Calculated properties

Calculations on SrPt3P in P4/nmm, #129 with DFT-r2SCAN (remark: metallic, and in good metals electrons carry most of the heat) yield a κ_el at 300 K from the Wiedemann–Franz relation of 4.1 W/(m·K), a ratio of bulk modulus to shear modulus of 2.44, a speed of longitudinal sound waves of 4.16 km s⁻¹, a shear wave velocity of 2.14 km s⁻¹, a Debye velocity of 2.40 km s⁻¹, a Debye characteristic temperature of 270 K and a minimum lattice thermal conductivity κ_min of 0.67 W/(m·K). In experiments on SrPt3P (P4/nmm), the Debye temperature is 190 K (tetragonal distorted antiperovskite (antipolar), ceramic, calorimetric, specific heat in 9 T field).
With DFT-r2SCAN, we obtain for Hf3ZnN in Cmcm (remark: metallic, and in good metals electrons carry most of the heat) a carrier thermal conductivity LσT at 300 K calculated with PBEsol of 15 W/(m·K), a ratio of bulk modulus to shear modulus of 1.56, a speed of longitudinal sound waves of 4.90 km s⁻¹, a shear wave velocity of 2.88 km s⁻¹, a Debye velocity of 3.19 km s⁻¹, a Debye characteristic temperature of 374 K and a minimum lattice thermal conductivity κ_min of 0.92 W/(m·K).